Calculated properties

r²SCAN+U run on SrFe2O3(O2) (P2/c) finished: volume = 12 Å³ per atom
GGA-PBEsol run on CoPdGe (Pnma) finished: volume = 13 Å³ per atom
r²SCAN run on MnHf2S4 (Fd-3m) finished: volume = 21 Å³ per atom
r²SCANh run on orthorhombic NbO2 (Immm, #71) finished: volume = 13 Å³ per atom [experiment: NbO2 (I41/a): volume = 11.71 Å³/atom (diffraction)]
r²SCAN run on rhombohedral La2SiO4 (R-3m, #166) finished: volume = 16 Å³ per atom
r²SCAN run on Mo7B2 (Pmmn) finished: volume = 13 Å³ per atom